Calculated properties

| formula | space group | case | theory | remark | calculated smallest direct gap [eV] | experimental value |
|---|---|---|---|---|---|---|
| AgInGa4S4Se4 | P-42m | - | SCAN0 | - | 2.500 | - |
| hexagonal RbBC | P6_3/mmc, no. 194 | - | LAK | - | 0.812 | - |
| monoclinic SnSi5 | P2/m, no. 10 | - | r2SCAN | doubtful: the gap is so narrow that the bands may be crossed or inverted | 0.225 | - |
| monoclinic TlHfS2Cl | P2_1/m, no. 11 | +3% uniaxial strain along [010] | r2SCAN | - | 1.784 | - |
| NaLiSrSiO4 | I-4 | -3% biaxial strain in the (001) plane | B1WC | - | 6.536 | - |
| MgZn4SSe4 | R3m | - | PBEsol0 | - | 3.184 | - |
| Al2NP | Pmc21 | -4.5% uniaxial strain along [010] | mTASK | - | 2.278 | - |
| trigonal HfTi2SiC4 | P3m1, no. 156 | +1.6% biaxial strain in the (0001) plane, other dimensions held | r2SCAN | - | 1.217 | - |
| Al2PSb | Cm | on the lattice of Ga2PSb | evGW0@r2SCAN | - | 1.745 | - |
| Ba3HfSnPbO9 | P3m1 | - | PBE0+SOC | - | 3.780 | - |
| rhombohedral Na4SSe | R-3m, no. 166 | - | RS-DDH | - | 3.905 | - |
| monoclinic BiSb3O8 | C2, no. 5 | +3% biaxial strain in the (001) plane, other dimensions held | B3LYP | - | 3.959 | - |
| h-BN | - | +3.6% uniaxial strain along [1-100], other dimensions held | HSE06 | - | 5.745 | BN (hexagonal (layered), P63/mmc): smallest direct gap 6.42 eV (film, 300 K, photocurrent excitation spectroscopy) |
| trigonal Mg2Al2S3Te2 | P-3m1, no. 164 | -1.6% biaxial strain in the (0001) plane | r2SCAN | - | 3.293 | - |
| tetragonal B2NP | I-42d, no. 122 | +2% uniaxial strain along [100] | vdW-DF-cx | - | 2.150 | - |
| rhombohedral ScBiSbInO6 | R3, no. 146 | at 4 GPa | LDA | - | 2.917 | - |
| trigonal Ti3TeO5 | P31m, no. 157 | - | DD-PBE0 | - | 2.738 | - |
| monoclinic AlGaSb2O8 | P2, no. 3 | +0.5% biaxial strain in the (001) plane | DD-r2SCANH | - | 4.875 | - |
| beta-LiRhO2 | - | - | LDA | - | 1.254 | - |
| monoclinic SnTiO3 | P2_1/m, no. 11 | - | HSE06 | - | 3.208 | - |
| Bi2O2Se | I4/mmm | - | HSE06 | - | 2.179 | - |
| orthorhombic KTlS3 | Cmc2_1, no. 36 | +1.12% shear strain between [001] and [010] | GW (G₀W₀@HSE06) | - | 2.317 | - |
| In2AlN3 | P3m1 | at 15 GPa | B1WC | - | 1.645 | - |
| Na2LaO6I | R-3 | +1% biaxial strain in the (11-20) plane | HSE06 | - | 4.494 | - |
| smithsonite (ZnCO3) | R-3c, no. 167 | at 6 GPa | HSE06 | - | 6.905 | - |
| rhombohedral AlRhF6 | R-3, no. 148 | +3% uniaxial strain along [1-100] | B3PW91 | - | 4.460 | - |
| monoclinic ScAl3N4 | Pm, no. 6 | - | r2SCANh | - | 5.046 | - |
| Ba2Nb2O7 | C2/m | -3% uniaxial strain along [010] | evGW0@r2SCAN | - | 5.930 | - |
| orthorhombic CsPbBr3 | Pnma | +1.6% uniaxial strain along [010] | r2SCAN | - | 3.355 | - |
| trigonal Be3Hg2ZnS6 | P3m1, no. 156 | -3.6% biaxial strain in the (0001) plane, other dimensions held | PBEsol | doubtful: the gap is so narrow that the bands may be crossed or inverted | 0.071 | - |
| tetragonal Cd2AgGaTe4 | I-42m, no. 121 | on the lattice of Mg2AgGaTe4 | LDA | - | 0.452 | - |
| orthorhombic Ta2O5 | Pmmn, no. 59 | +3% uniaxial strain along [010] | GW (G₀W₀@r2SCAN) | - | 4.389 | unstrained Ta2O5 (Amm2): band gap 4.0 eV (powder, diffuse reflectance) |